DFT results

| Formula | Symmetry | Case | Functional | Remark | Result | experiment |
|---|---|---|---|---|---|---|
| BrF$_3$ | Cmc2$_1$ | ε$_{biax}$ = +1% in the (001) plane | PBE+D3(BJ) | - | mean atomic volume 17 A^3/atom | unstrained BrF3 (Cmc21): volume = 16.07 Å³/atom (diffraction) |
| W6CdSiSe6 | P-6 | - | PET-OMat-S (machine-learned potential) | - | softest optical mode frequency at q = 0 (negative if unstable) -69.92 cm⁻¹ | - |
| AlN (aluminum nitride) | - | ε$_{biax}$ = -1.6% in the (0001) plane | MEAM (force field) | - | softest optical mode frequency at q = 0 (negative if unstable) 174.1 cm⁻¹ | - |
| In2GaSb3 | I-4m2 | - | MACE-MPA-0 (machine-learned potential) | without LO-TO splitting | highest Γ-point phonon frequency 188 cm⁻¹ | - |